Computed values

formula  symmetry  case  functional  remark  result  expt.
CoAlF6  R-3  (10-10) surface, 4.3 Å film  GGA-PBEsol  -  largest on-site spin moment 2.912 μB  -
Al₄Ga₃P₆As  #8  In on the Ga site (InGa) (site 1 of 3), 1 in 9  DFT-LDA  doubtful: it includes the strain energy of another functional's geometry  ΔE_sub 0.44 eV  -
SrLi₂SiO₄  #121  neutral Si vacancy (VSi), 32-atom cell  GGA-PBEsol  -  total spin magnetic moment of the cell 4.001 μB; largest on-site spin moment 0.667 μB  -
ZrMo2O8  Pmn21  -  GGA-PBEsol  -  cell volume per atom 18.0 Å^3/atom  volume = 17.87 Å³/atom (diffraction)